First-principles data

Task: estimate the r2SCAN result for orthorhombic ordered InAs₀.₇₅Sb₀.₂₅ in #38 (remark: without LO-TO splitting).
Answer: maximum zone-center phonon frequency (no LO-TO splitting) 212 cm⁻¹

Task: estimate the PBEsol result for ZrHfRu in I4mm.
Answer: volume per atom 18.2 Å³/atom

Q: What does GFN1-xTB (tight binding) give for hexagonal boron nitride (under uniaxial strain of +1.5% in the [1-100] direction)?
A: The min. optical phonon freq. at Γ (imag. as negative) is 10.64 cm⁻¹.

Q: What does TPSS give for beta-strontium cyanamide (external pressure of 4 GPa)?
A: The volume per atom is 16.4 Å³/atom.
In experiments on SrCN2 (R-3m) at ambient pressure, the volume is 17.12 Å³/atom (293 K, diffraction).

Q: What does MACE-MPA-0 (machine-learned potential) give for orthorhombic ZnPt₂In in #25 (+1% biaxial strain in (010), no Poisson relaxation)?
A: The min. optical phonon freq. at Γ (imag. as negative) is 33.95 cm⁻¹.

Task: estimate the r2SCAN result for Ni2In2Sb in P-3m1 (on the lattice of Au2In2Sb) (remark: without LO-TO splitting).
Answer: maximum zone-center phonon frequency (no LO-TO splitting) 195 cm⁻¹

Q: What does r2SCAN give for La4BiAsSb2 in P2/m?
A: The min. optical phonon freq. at Γ (imag. as negative) is 59.46 cm⁻¹.

Task: estimate the r2SCAN result for tetragonal LaBi₂O₄Br in #123 (uniaxial [100] strain of +1.6%, laterally clamped).
Answer: mean nearest-neighbor separation 2.451 Å, shortest bond length from Bi to its first coordination sphere 2.253 Å and maximum distance from Bi to its first-shell neighbors 2.270 Å